* Ti$_2$CSn MAX phase [P6$_3$/mmc]: DFT-PBEsol volume 14.5 Å³/atom
* intermetallic W$_5$Mo$_3$ [R32]: DFT-PBEsol lowest optical phonon at the zone centre (negative if imaginary) 107.1 cm⁻¹, resistivity from phonons at 300 K (in the basal plane) 16.75 μΩ cm, resistivity from phonons at 300 K (along c) 16.67 μΩ cm, electron-phonon coupling constant λ 0.318, electrons' mean free path at 300 K 8.568 nm
* galena (PbS) [Fm-3m], started as Pmmn: DFT-PBEsol Poisson's ratio (Hill average) 0.268, longitudinal speed of sound in a polycrystal 3.672 km/s, transverse speed of sound in a polycrystal 2.069 km/s, elastic Debye temperature 232.4 K; vs experiment: Poisson's ratio 0.28 (rock salt, ultrasonic sound velocity), longitudinal speed of sound 3460 m/s (NaCl type), transverse speed of sound 1910 m/s (NaCl type), Debye temperature 227 K (200 K, calorimetric)
* ZrWN (zirconium tungsten nitride) [P3m1]: DFT-PBEsol volume 13.7 Å³/atom
* Heusler ZrNi2Ga [Fm-3m]: DFT (LDA) volume 13.3 Å³/atom; vs experiment: volume 14.21 Å³/atom (diffraction)
* Be1 Se1 Te1 Zn1 [R3m], under biaxial strain of -3% in the (0001) plane, other dimensions fixed: mBJ calculated smallest direct gap 2.805 eV
* wurtzite ZnS [P6$_3$mc], ε$_{biax}$ = -2% in the (11-20) plane: HSE06@PBE calculated band gap 3.56 eV; vs experiment: unstrained ZnS (2H, P63mc): band gap 3.91 eV (2 K, gap at Gamma)
* Ti2RuAl [P4/mmm]: DFT (r2SCAN) bulk modulus 163 GPa
* Al [Fm-3m]: vdW-DF density of states within about 0.2 eV of the Fermi level 0.421 states/eV per atom, mean Fermi velocity 14.46 10⁵ m/s, Drude plasma energy (mean over directions) 12.49 eV, resistivity times mean free path, ρλ (mean over directions) 5.079 10⁻¹⁶ Ω m²; vs experiment: plasma energy 14.98 eV, product of resistivity and mean free path 7.6 10⁻¹⁶ Ω m² (single crystal, by Fuchs' model, residual resistivity against thickness)
* GaAlN$_2$ (gallium aluminum nitride) [P4/mmm], ε$_{biax}$ = -2.4% in the (001) plane: PET-OMat-S (machine-learned potential) volume 8.9 Å³/atom
* In2 P1 Sb1 [P-4m2]: DFT-PBEsol bulk modulus 52 GPa
* wurtzite AlN [P63mc], +1% biaxial strain in the (0001) plane: PET-OMat-S (machine-learned potential) volume 10.8 Å³/atom; vs experiment: unstrained AlN (P63mc): volume 10.43 Å³/atom (diffraction)